When monoclinic GaInZn2MgO6 in Pm, No. 6 is calculated with r²SCAN+D4, the cell volume per atom is 11.8 Å³/atom.
When orthorhombic CdMg2S3 in Fdd2, No. 43 is calculated with DFT-r2SCAN, the cell volume per atom is 23.5 Å³/atom.
When orthorhombic ZrGe3 in Cmcm, No. 63 is calculated with PET-OMat-S (machine-learned potential), the cell volume per atom is 18.8 Å³/atom.
When rhombohedral CuK5Sb2 in R-3m, No. 166 is calculated with DFT-PBEsol, the cell volume per atom is 34.9 Å³/atom.
We ran DFT-PBEsol on Mg3RuPd2InGe2 in Amm2 and found that its cell volume per atom is 16.6 Å³/atom.
When monoclinic BaSbAsP in Cm, No. 8 is calculated with PET-OMAD-S (machine-learned potential), the cell volume per atom is 28.6 Å³/atom.
We ran HSEsol on In8SeS3 in Cm and found that its cell volume per atom is 24.2 Å³/atom.
We ran PET-OMat-S+D3(BJ) (machine-learned potential) on Mg2Hg4S2Te3Se in P1 and found that its cell volume per atom is 29.8 Å³/atom.
We ran mBEEF on tetragonal Zn2PCl in I-42d, No. 122 and found that its cell volume per atom is 22.6 Å³/atom.
We ran DFT-r2SCAN on MgCdS2 in Pmmn and found that its cell volume per atom is 19.0 Å³/atom.
We ran SevenNet-0 (machine-learned potential) on Zr4AsS5 in C2/m and found that its cell volume per atom is 22.0 Å³/atom.
When trigonal Ir3NbRu6Cu6 in P3m1, No. 156 is calculated with DFT-PBEsol, the cell volume per atom is 13.1 Å³/atom.
When cubic AlCa3O in Pm-3m, No. 221 is calculated with DFT (LDA), the cell volume per atom is 21.0 Å³/atom.
We ran DFT-r2SCAN on Sc4Zn3Si in R-3m and found that its cell volume per atom is 18.1 Å³/atom.
When tetragonal InRh2Pu2 in P4/mbm, No. 127 is calculated with DFT-PBEsol, the cell volume per atom is 20.2 Å³/atom.
We ran r²SCAN+D4 on orthorhombic RbKCs2As6 in Fmm2, No. 42 and found that its cell volume per atom is 36.7 Å³/atom.
When tetragonal Ru2ScP2 in I4/mmm, No. 139 is calculated with DFT-r2SCAN, the cell volume per atom is 14.7 Å³/atom.
When MgLaAg2 in P63/mmc is calculated with DFT-r2SCAN, the cell volume per atom is 24.0 Å³/atom.
When SrPb2Te3 in P-3m1 is calculated with MACE-MPA-0 (machine-learned potential), the cell volume per atom is 36.5 Å³/atom.
When monoclinic Zn3CuIr2 in P2/m, No. 10 is calculated with PET-OMAD-S (machine-learned potential), the cell volume per atom is 13.1 Å³/atom.
When orthorhombic Rh2Ta in Cmmm, No. 65 is calculated with PET-OMat-S (machine-learned potential), the cell volume per atom is 15.2 Å³/atom.
We ran PET-MAD-S 1.6 (machine-learned potential) on monoclinic SnGe2Si4C3 in Cm, No. 8 and found that its cell volume per atom is 14.8 Å³/atom.
When GeTe in Fmmm is calculated with r²SCAN+rVV10, the cell volume per atom is 26.8 Å³/atom. Experimentally, GeTe (Fm-3m) has a volume of 27.16 Å³/atom (diffraction).
We ran DFT-r2SCAN on monoclinic SrAsP2 in Cm, No. 8 and found that its cell volume per atom is 23.4 Å³/atom.
When tetragonal Pt4Zr3As4 in I-42m, No. 121 is calculated with PET-MAD-S 1.6 (machine-learned potential), the cell volume per atom is 21.0 Å³/atom.
We ran DFT-PBEsol on tetragonal K2ICl in P4/mmm, No. 123 and found that its cell volume per atom is 37.7 Å³/atom.
We ran DFT-r2SCAN on Fe6Nb7 μ phase and found that its cell volume per atom is 15.1 Å³/atom.
When BaCa3Pd in P63/mmc is calculated with DFT-r2SCAN, the cell volume per atom is 40.2 Å³/atom.
We ran DFT-r2SCAN on orthorhombic AlGa3As4 in Amm2, No. 38 and found that its cell volume per atom is 22.8 Å³/atom.
When K2SiH6 in P-3m1 is calculated with DFT-r2SCAN, the cell volume per atom is 12.3 Å³/atom.
When Au3Te6Br2Cl in P1 is calculated with rVV10, the cell volume per atom is 30.7 Å³/atom.
We ran DFT-PBEsol on rhombohedral WNbTa2C4 in R3m, No. 160 and found that its cell volume per atom is 10.8 Å³/atom.